Crystal  Symmetry  lab value  Theory  Lattice constant a [Å]  Lattice constant b [Å]  c [Å]
PbHfO3  Pbam  a = 5.858, b = 11.722, c = 8.225 Å (diffraction, on the paper's own axes)  AM05  5.855  11.704  8.168